First-principles data

Within PET-OMAD-S (machine-learned potential), GaAl2NAs2 in P3m1 is found to have an arithmetic mean of the Voigt and Reuss shear moduli of 32.92 GPa, a modulus of elasticity (Hill average) of 87.62 GPa, an elastic stiffness c11 of 122.7 GPa, an elastic stiffness c12 of 70.53 GPa, an elastic stiffness c13 of 53.30 GPa and an elastic stiffness c33 of 182.2 GPa. rutile GeO2 in P42/mnm (-1.6% uniaxial strain along [100]) was studied in rigid-ion Morse (force field), where its V/N equals 9 Å³/atom. In the lab, unstrained GeO2 (P42/mnm) shows a volume of 9.21 Å³/atom (diffraction). AlGa2As3 in Imm2, no. 44 (+0.75% biaxial strain parallel to (001)) was studied in GFN1-xTB (tight binding), where its E_strained − E_unstrained equals 0.644 meV/atom and its average of the two in-plane principal stresses (tension taken as positive) equals 0.596 GPa. Within r2SCAN, NiCoFe2 in P4/mmm, no. 123 is found to have a net magnetic moment μ of 2.1 μ_B/atom. Within HSE06@PBE, YLaO3 in P3m1, no. 156 (under biaxial strain of +2.4% in the (0001) plane, other dimensions fixed) is found to have a calculated bandgap of 5.7 eV. Within GW (G0W0@PBE), PbCsBr2I in P4/mmm, no. 123 (+0.8% biaxial strain parallel to (100)) is found to have a calculated bandgap of 2.1 eV. AgSbTi2O6 in R3, no. 146 (-2.25% biaxial strain parallel to (0001)) was studied in PBE, where its relative change in the (0001) interplanar spacing equals 2.111 %. ZnSbBiO in P4/nmm, no. 129 (3 GPa) was studied in r2SCAN, where its DOS near EF (about ±0.2 eV) equals 0.258 states/eV per atom.